At the MACE-MPA-0 (machine-learned potential) level, Cu3O (space group P-31m) shows an average volume per atom of 11.1 Å³ per atom.

At the r²SCAN level, RuIrNi2Al4 (space group Pmm2) shows an average volume per atom of 12.6 Å³ per atom.

When MgO (Fm-3m) is measured, the volume is 9.34 Å³/atom (diffraction). According to MACE-MPA-0 (machine-learned potential), MgO (space group R3m) has an average volume per atom of 12.1 Å³ per atom.

At the GFN1-xTB (tight binding) level, Ge<sub>5</sub>Si (space group P6<sub>3</sub>mc) shows an average volume per atom of 23.9 Å³ per atom.

According to GAM, Ge<sub>2</sub>Ir (space group Pnnm) has an average volume per atom of 17.9 Å³ per atom.

According to rev-vdW-DF2, As<sub>4</sub>Ge<sub>2</sub>MgZn (space group I-4) has an average volume per atom of 24.2 Å³ per atom.

At the LDA level, Ge<sub>6</sub>PbSi (space group I-4) shows an average volume per atom of 23.1 Å³ per atom.

At the GGA-PBEsol level, GaKSi (space group P-6m2) shows an average volume per atom of 26.5 Å³ per atom.